Q: What does PET-MAD-S 1.6 (machine-learned potential) give for Mg2Hg2ZnSe5 in I-4m2 (remark: without LO-TO splitting)?
A: The highest Γ-point phonon frequency is 324 cm^-1.

Q: What does DFT (PBEsol) give for ScAuV2O7 in C2 (remark: doubtful)?
A: The reciprocal of the direction-averaged inverse hole effective mass is 1.931 mₑ.

Experiment gives unstrained Rb2CoF6 (Fm-3m) a volume of 16.82 Å³/atom (diffraction).
Task: estimate the MACE-MPA-0 (machine-learned potential) result for Rb2CoF6 in Fm-3m (-3.6% axial strain in the [001] direction).
Answer: volume 18.0 Å³ per atom

Q: What does HSE06 hybrid DFT give for CrGaBr2F in P4/mmm (ferromagnetic (110) sheets with alternating magnetization) (remark: doubtful)?
A: The computed band-gap energy is 1.69 eV.

Task: estimate the PET-OMat-S (machine-learned potential) result for In2GaP2As in Immm.
Answer: min. optical phonon freq. at Γ (imag. as negative) 54.39 cm^-1

Q: What does DFT (PBEsol) give for Nb3W3Mo2 in Cmm2?
A: The volume is 16.2 Å³ per atom.

When CaTiO3 (Pnma) is measured, the volume is 11.18 Å³/atom (diffraction).
Task: estimate the mBEEF result for orthorhombic CaTiO3.
Answer: volume 11.3 Å³ per atom

Task: estimate the r²SCAN+rVV10 result for V7Ru in I4/mmm.
Answer: volume 13.1 Å³ per atom

Q: What does HSE06 hybrid DFT give for Pb2MgS3 in I4/mmm?
A: The computed band-gap energy is 1.79 eV.

Task: estimate the DFT (PBEsol) result for ordered Ge0.125Si0.875 in Cm.
Answer: reciprocal of the direction-averaged inverse hole effective mass 0.202 mₑ

Q: What does BEEF-vdW give for Hf3PdCoNiAl3 in P-6?
A: The N(E) within ~0.2 eV of E_F is 0.432 states/eV per atom.

Q: What does r²SCAN+rVV10+SOC give for CaIn2Sb in P4/mmm (P = 1.5 GPa)?
A: The N(E) within ~0.2 eV of E_F is 0.396 states/eV per atom and the Fermi velocity averaged over the Fermi surface is 8.228 10⁵ m/s.

Q: What does r²SCAN-L give for Sr3V2O8 in R-3m ((0001) in-plane biaxial strain of +1.5%) (remark: doubtful)?
A: The reciprocal of the direction-averaged inverse hole effective mass is 2.372 mₑ.

Task: estimate the DFT (PBEsol) result for AgGa2PSe2 in I-4m2 ((001) in-plane biaxial strain of +0.5%).
Answer: total energy per atom referenced to zero strain 0.243 meV/atom and average in-plane stress (tensile positive) 0.398 GPa

Q: What does PBEsol+DMFT give for K2MnSe2 in Ibam (remark: not the ground state)?
A: The largest local d moment surviving at long times in the paramagnet is 4.768 μB and the largest instantaneous d-electron local moment is 4.792 μB.

Q: What does N12 give for W2Mo8AlNi in P-1?
A: The N(E) within ~0.4 eV of E_F is 0.866 states/eV per atom.